DFT results

At the EAM (force field) level, Mg (space group R-3m) shows a V/N of 22.7 Å3/atom. When Mg (P63/mmc) is measured, the volume is 23.24 Å³/atom (diffraction).
At the DFT-LDA level, rock-salt CaSe (space group Fm-3m, cubic) shows a V/N of 24.4 Å3/atom.